Crystal & Space group & Case & Theory & Remark & Result & experiment \\
\hline
Sr2ZrSnO6 & P4/mbm, #127 & - & r²SCAN & - & me* 0.38 m0 & - \\
xifengite (Fe5Si3) & - & +1% biaxial strain in the (0001) plane & PW91 & - & density of electronic states g(E) within roughly 0.4 eV on either side of the Fermi level 0.916 states/eV per atom; DOS spin polarization near EF -40.94 %; largest atomic spin magnetic moment 1.753 μ_B & unstrained Fe5Si3 (D8_8 (Mn5Si3 type), P63/mcm): ordered moment = 1.55 μB (for Fe, 0 K, 6g site) \\
GaAl2P3 & P3m1, #156 & on the lattice of GaAl2As3 & LDA & - & direction-averaged hole mass mh (harmonic mean) 0.233 m0 & - \\
IrCu3Al8 & C222, #21 & +2% biaxial strain in the (001) plane & r²SCAN & - & computed energy gap 0.00 eV & - \\
Ga2BSb3 & P3m1 & - & PET-MAD-S 1.6 (machine-learned potential) & - & average volume per atom 25.1 Å^3/atom & - \\
Ge3Si & R3m, #160 & -1.5% biaxial strain in the (0001) plane & GFN1-xTB (tight binding) & without LO-TO splitting & top zone-centre optical mode 339 cm⁻¹ & - \\
GaAl2As3 & P3m1, #156 & +0.8% uniaxial strain along [1-100] & MS2 & - & direction-averaged hole mass mh (harmonic mean) 0.225 m0; E(ε) − E(0) 0.536 meV/atom; uniaxial normal stress (compression negative) 0.939 GPa & - \\
LiSbSe2 & I41/amd & +0.75% biaxial strain in the (100) plane & r²SCAN & - & E(ε) − E(0) 0.690 meV/atom; average in-plane stress (tensile positive) 0.801 GPa & - \\
Ba2TiNbO6 & P4/mmm & at 2.5 GPa & r²SCAN & - & computed energy gap 0.00 eV & - \\
oldhamite (calcium sulfide) & - & - & PBE & - & average volume per atom 23.4 Å^3/atom & volume = 23.03 Å³/atom (diffraction) \\
β′-AgZn & Pm-3m, #221 & - & MS2 & - & average volume per atom 15.1 Å^3/atom & volume = 15.72 Å³/atom (diffraction) \\
bismuth sulfide & C2/m, #12 & - & PBEsol+D3 & - & computed energy gap 1.03 eV & Bi2S3 (Pnma): band gap = 1.3 eV (direct) \\